WRuO4 [Cmmm] was studied in PW91, where its formation enthalpy equals -1.6 eV/atom.

Within r²SCAN, Cs2SnGeCl6 [P4/mmm] (remark: doubtful: it includes the strain energy of another functional's geometry) is found to have a formation enthalpy of -1.6 eV/atom.

HfO2 [#137] was studied in r²SCAN, where its formation enthalpy equals -3.8 eV/atom. Experiment gives HfO2 (phase not stated) a formation enthalpy of -271 kcal/mol, or -3.92 eV/atom (298 K).

Al4N3As [Amm2] was studied in GGA-PBEsol, where its formation enthalpy equals -0.9 eV/atom.

Sr4SeS3 [Pm-3m] was studied in GGA-PBE, where its formation enthalpy equals -2.1 eV/atom.

Within GGA-PBEsol, HfTa4C5 [#12] is found to have a formation enthalpy of -0.8 eV/atom.

MoGeSi [#107] was studied in LDA, where its formation enthalpy equals -0.3 eV/atom.

NaBi [P4/mmm] was studied in PBE+D3, where its formation enthalpy equals -0.3 eV/atom. In the lab, it shows a formation enthalpy of -15.6 kcal/mol (298 K).

Within PET-OMAD-S (machine-learned potential), AlInGa4As6 [#8] is found to have a formation enthalpy of -0.3 eV/atom.

Within GGA-PBEsol, Co4Ni3PtB4 [#38] is found to have a formation enthalpy of -0.3 eV/atom.

Within GGA-PBE, ZrTiVN3 [#156] (remark: doubtful: it includes the strain energy of another functional's geometry) is found to have a formation enthalpy of -1.4 eV/atom.

Within GGA-PBEsol, Ba2ZnPBi [Ima2] is found to have a formation enthalpy of -0.8 eV/atom.

NiRhAs2Se6 [#5] was studied in LDA, where its formation enthalpy equals -0.2 eV/atom.

CsKH2F4 [#97] was studied in r²SCAN, where its formation enthalpy equals -2.4 eV/atom.

Sn2GeSeTe2 [#8] was studied in LDA (remark: doubtful: it includes the strain energy of another functional's geometry), where its formation enthalpy equals -0.2 eV/atom.

InGa2AlP4 [#5] was studied in GGA-PBEsol, where its formation enthalpy equals -0.4 eV/atom.

WMo2Se6 [#8] was studied in PET-OMat-S+D3(BJ) (machine-learned potential), where its formation enthalpy equals -0.6 eV/atom.

TiCu [#187] was studied in GGA-PBEsol, where its formation enthalpy equals 0.1 eV/atom. In experiments on TiCu (P4/nmm), the formation enthalpy is -22.25 kJ/mol, or -0.1153 eV/atom (calorimetry).

Within r²SCAN+rVV10, Rh2CoNiAl4 [#123] (remark: doubtful: it includes the strain energy of another functional's geometry) is found to have a formation enthalpy of -0.9 eV/atom.

A sheet of Bi3SbSe3Te3 [Pm] (1 layer) was studied in PBE+D3 (remark: doubtful: it includes the strain energy of another functional's geometry), where its formation enthalpy equals -0.2 eV/atom.

Si3CSn2 [#44] was studied in GGA-PBEsol, where its formation enthalpy equals 0.4 eV/atom.

BaPbS2 [#166] was studied in GGA-PBEsol, where its formation enthalpy equals -1.3 eV/atom.

A free-standing 2D crystal of Hf2S3Se [#8] (thickness 1 layer) was studied in rVV10, where its formation enthalpy equals -1.5 eV/atom.

AlB3N2P2 [#44] was studied in r²SCAN, where its formation enthalpy equals -0.4 eV/atom.

InTe [R3m] was studied in PBE+D3(BJ), where its formation enthalpy equals -0.3 eV/atom. In experiments on InTe (I4/mcm), the formation enthalpy is -17.2 kcal/mol (298 K).

Within revTPSS, BiSb3Se6 [#160] (remark: doubtful: it includes the strain energy of another functional's geometry) is found to have a formation enthalpy of -0.3 eV/atom.

Within PW91, Hf5NbC6 [C2/m] (remark: doubtful: it includes the strain energy of another functional's geometry) is found to have a formation enthalpy of -1.0 eV/atom.

Within PET-OMAD-S (machine-learned potential), Bi2Sb6SeSTe10 [#6] (remark: doubtful: it includes the strain energy of another functional's geometry) is found to have a formation enthalpy of -0.2 eV/atom.

Within SevenNet-0 (machine-learned potential), NiAs-type IrSn is found to have a formation enthalpy of -0.2 eV/atom.

In2CS [#160] was studied in GGA-PBE, where its formation enthalpy equals 0.2 eV/atom.

Within r²SCAN, Na3BS3 [#15] is found to have a formation enthalpy of -1.1 eV/atom.

NaLaO2 [R-3m] was studied in MACE-MPA-0 (machine-learned potential), where its formation enthalpy equals -2.8 eV/atom.